Simulation summary

compound & symmetry & case & theory & remark & result & measured \\
\hline
3R-Nb$_{2}$CS$_{2}$ & - & freestanding sheet, 3 layers & optB88-vdW & - & density of states within about 0.2 eV of the Fermi energy 0.327 states/eV per atom & - \\
triclinic silica & P1 & - & r²SCAN+D3(BJ)-ATM & - & volume 17 Å³ per atom & volume = 14.74 Å³/atom (diffraction) \\
orthorhombic zirconium nitride & Cmcm & point defect C$_{\mathrm{N}}$, under -1.5% of biaxial strain in the (11-20) plane, 6.25% C & PBEsol & - & density of states within about 0.4 eV of the Fermi energy 0.249 states/eV per atom & - \\
LuCuAuIn & F-43m & - & PBEsol & - & E$_{f}$ -0.5 eV/atom & - \\
tetragonal Hf$_{3}$WC$_{4}$ & P4/mmm & - & PBEsol & - & length of lattice vector a 3.207 Å; lattice parameter c 9.041 Å; mass density 13.71 g/cc; ⟨d$_{NN}$⟩ 2.223 Å; average distance from W to its 6 nearest neighbors 2.240 Å & - \\
Ti2SiGe3 & C2 & - & PBE & - & length of lattice vector a 5.009 Å; b lattice parameter 8.561 Å; lattice parameter c 5.045 Å; mass density 6.043 g/cc; ⟨d$_{NN}$⟩ 2.617 Å; angle β between the conventional lattice vectors a and c 119.8 degrees & - \\
SiGeO4 & P63 & - & r2SCAN & - & largest normal-mode wavenumber at the simulation cell's Brillouin-zone center 1205 1/cm & - \\
trigonal SnGe$_{2}$SeTe$_{2}$ & P3m1 & (11-20) facet, 4.2 Å film & PBE & - & E$_{vac}$ − E$_{VBM}$ 4.8 eV & - \\
Sc3In3GaN7 & Cm & neutral N vacancy (site 2 of 7), 42-atom cell, from the pure elements & PBEsol & - & formation energy E$_{f}$ 1.3 eV & - \\
tetragonal Cd$_{3}$S$_{2}$Se & I4/mmm & - & PBE+D3(BJ) & doubtful & density of states within about 0.4 eV of the Fermi energy 0.095 states/eV per atom & - \\
cubic ZrPtGe & F-43m & point defect Lu$_{\mathrm{Zr}}$, 1 in 8 & PET-OMat-S (machine-learned potential) & - & substitutional energy -0.1 eV & - \\
hexagonal barium manganite & P6$_{3}$mc & point defect v$_{\mathrm{Mn}}^{0}$, 30-atom cell & PBEsol & - & total magnetization of the cell 11 μ_B; largest on-site spin moment 2.576 μ_B & - \\
indium arsenide & - & (110)-oriented film, about 11 Å thick & HSE06@PBE & - & calculated VBM–CBM gap 1.0 eV & - \\
triclinic HfNF & P-1 & (001) facet, 5.3 Å film & PBE & - & E$_{vac}$ − E$_{CBM}$ 2.9 eV & - \\
rhombohedral ordered Mg$_{0.2}$Zn$_{0.8}$O & R3m & - & PBEsol+D3(BJ) & - & E$_{f}$ -1.8 eV/atom & - \\
trigonal ordered Mg$_{0.5}$Zn$_{0.5}$Se & P3m1 & (11-20) facet, 6.2 Å film & HSE06@PBE & - & calculated minimum vertical band gap 3.268 eV & - \\
L12 Ni$_{3}$Mn & - & (111) facet, 4.0 Å film & PBEsol & - & work function 4.9 eV & - \\
VF2 & P42/mnm & (001) surface, 4.9 Å film & LDA+U & - & E$_{vac}$ − E$_{VBM}$ 2.9 eV & - \\
rhombohedral Ni$_{3}$Tl$_{2}$S$_{2}$ & R-3m & point defect Cl$_{\mathrm{S}}$, 25% Cl & r2SCAN & doubtful: the average over energy may be far from the value at the Fermi level itself, and can even change the other way & density of states within about 0.4 eV of the Fermi energy 0.546 states/eV per atom & - \\
trigonal Cu$_{2}$Al$_{3}$ & P-3m1 & (10-10) facet, 14.4 Å film & LDA & - & density of states within about 0.2 eV of the Fermi energy 0.335 states/eV per atom & - \\
InSb & Pmmn & (010) surface, 15.2 Å film & r²SCAN+D3(BJ) & - & density of states within about 0.2 eV of the Fermi energy 0.514 states/eV per atom & - \\
tetragonal tungsten digermanide & I4/mmm & (001) facet, 16.4 Å film & r²SCAN+rVV10 & - & work function 4.6 eV & - \\
hexagonal AlBNP & P-6m2 & point defect B$_{\mathrm{P}}^{0}$, under +1.5% of biaxial strain in the (0001) plane (on the ordered crystal's own axes), 48-atom cell, from the pure elements & PBE+D3(BJ) & - & formation energy E$_{f}$ 2.3 eV & - \\
monoclinic ordered Mg$_{0.25}$Cd$_{0.75}$S & P2$_{1}$/m & (010) facet, 7.6 Å film & r2SCAN & doubtful: it includes the strain energy of another functional's geometry & surface energy per unit area 0.7 J m-2 & - \\
cubic ordered Na$_{0.75}$Li$_{0.25}$I & P-43m & - & PBE & - & length of lattice vector a 6.977 Å & - \\
orthorhombic V$_{2}$NbTa$_{2}$C$_{5}$ & Immm & (001) facet, 15.3 Å film & r2SCAN & - & density of states within about 0.2 eV of the Fermi energy 0.510 states/eV per atom & - \\
cubic Co$_{4}$Cu$_{7}$Si & P-43m & - & PBE & - & mass density 7.115 g/cc; ⟨d$_{NN}$⟩ 2.345 Å; length of lattice vector a 5.489 Å; average distance from Si to its 4 nearest neighbors 2.279 Å; average distance from Cu to its 4 nearest neighbors 2.392 Å & - \\
PdTa2S4Se2 & Cm & sheet, 1 layer & PBE+D3(BJ) & - & cleaving energy 0.5 J m-2 & - \\
C54 titanium disilicide & Fddd & point defect Sc$_{\mathrm{Ti}}$, 1 in 12 & PBEsol & - & substitutional energy 0.8 eV & - \\
rhombohedral CdInAlO$_{4}$ & R3m & point defect Si$_{\mathrm{Al}}$, 1 in 4 & PET-OMAD-S (machine-learned potential) & - & substitutional energy 1.0 eV & - \\
cubic Mg$_{3}$Pt$_{2}$Al & Fd-3m & point defect v$_{\mathrm{Al}}^{0}$, 24-atom cell & PBEsol & - & density of states within about 0.4 eV of the Fermi energy 0.390 states/eV per atom & - \\
orthorhombic K$_{4}$HfCS$_{6}$ & Imm2 & - & HSE06@PBE & - & calculated minimum vertical band gap 3.180 eV & - \\